Crystal; Space group; System; Functional; Remark; Result; experiment
tetragonal CdSn2ZnO4; P4mm; -; r²SCAN+D3(BJ); -; formation energy -1.28 eV per atom; -
tetragonal aluminum vanadate; P-42_1m; under 16 GPa; PW91; -; computed band gap 0.87 eV; -
monoclinic Pd5Ge2Si3; C2/m; under 6 GPa; DFT-PBEsol; -; "lattice constant a 12.76 Å; lattice constant b 3.836 Å; lattice constant c 6.638 Å; density 8.530 g/cm³; mean distance to the nearest neighbour 2.410 Å; shortest distance from Pd to its first shell of neighbours 2.342 Å"; -
tetragonal Ba2HfPbO6; P4/mmm; -; DFT-PBE; doubtful; hole mass (harmonic mean over directions) 1.450 m_e; -
rocksalt aluminum nitride; -; -; MEAM (force field); -; "longitudinal speed of sound in a polycrystal 11.90 km/s; transverse speed of sound in a polycrystal 7.350 km/s; elastic Debye temperature 1180 K"; "AlN (P63mc): longitudinal speed of sound 10.73 km/s (ceramic, sample density 3.254 g/cm3); AlN (wurtzite, P63mc): transverse speed of sound 6333 m/s, Debye temperature 1150 K"
hexagonal AlB5P6; P-6m2; -; PBE+D4; doubtful: it includes the strain energy of another functional's geometry; formation energy 0.34 eV per atom; -
tetragonal BaAl2PbO6; P4/mmm; under 1.5 GPa; DFT (r2SCAN); -; density of states within about 0.2 eV of the Fermi level 0.446 states/eV per atom; -
monoclinic CdHgZn2S4; Cm; under 3 GPa; DFT (r2SCAN); -; "lattice constant a 14.74 Å; lattice constant b 3.904 Å; lattice constant c 6.750 Å; density 5.498 g/cm³; mean distance to the nearest neighbour 2.354 Å; shortest distance from Hg to its first shell of neighbours 2.475 Å"; -
orthorhombic ZrWSi; Ima2; -; MS2; -; computed band gap 0.00 eV; -
monoclinic InAlGa2P4; Cm; -; DFT-PBE; -; volume 22.2 Å³ per atom; -
tetragonal BaSrHf2O6; P4/mmm; -; DFT (LDA); doubtful; hole mass (harmonic mean over directions) 1.186 m_e; -
fluorite-type silica; Fm-3m; -; DFT-PBEsol; -; computed smallest direct gap 1.893 eV; SiO2 (P42/mnm): optical gap 8.75 eV (single crystal, 290 K, optical absorption threshold)